Within GGA-PBE, S substituting for C in HfTiCSi (Pmc21) (1 in 8) is found to have a substitution energy of -0.27 eV. RuFeCl6 (No. 146) was studied in GGA-PBE (remark: doubtful: it includes the strain energy of another functional's geometry), where its energy of formation equals -0.73 eV/atom. The (110) surface plane of zinc-blende InP (No. 216) (4.2 Å film) was studied in GGA-PBEsol, where its electron affinity equals 3.68 eV. In the lab, it shows an electron affinity of 4.4 eV ((110) face, derived from the photoelectric threshold). The (110) surface of WMo3 (Cmme) (3.9 Å film) was studied in GGA-PBE, where its surface energy equals 3.02 J/m2. ordered CdTe0.5Se0.5 (No. 115) was studied in PET-MAD-S 1.6 (machine-learned potential), where its volume equals 32.0 Å³/atom. Within GGA-PBEsol, the (110) surface plane of NaH (No. 225) (8.5 Å film) (remark: doubtful: it includes the strain energy of another functional's geometry) is found to have a surface energy of 0.50 J/m2. The (11-20) surface plane of TiP (No. 194) (3.5 Å film) was studied in GGA-PBEsol, where its density of states within about 0.2 eV of the Fermi level equals 0.588 states/eV per atom. A film with its surfaces parallel to the (110) planes of NiAl (about 14 Å thick, with Ti for the outermost Al) was studied in DFT-LDA, where its density of states within about 0.2 eV of the Fermi level equals 0.528 states/eV per atom. Within r2SCAN meta-GGA, magnesium incorporated on the scandium sublattice in YScIn2N4 (No. 166) (1 in 4) is found to have a substitution energy of 3.73 eV. C substituting for N (next to 3 Sc and 3 Y) in YScAlN3 (P3m1) (1 in 12) was studied in PW91 (remark: doubtful: it includes the strain energy of another functional's geometry), where its substitution energy equals 3.89 eV. Palladium incorporated on the nickel sublattice (next to 10 Al and 2 Ni) in Ni3Al4 (No. 12) (16.7% Pd) was studied in r2SCAN meta-GGA, where its density of states within about 0.4 eV of the Fermi level equals 0.243 states/eV per atom. Within DFT-LDA, Tl3Cl2I (No. 187) is found to have a computed smallest direct gap of 1.869 eV.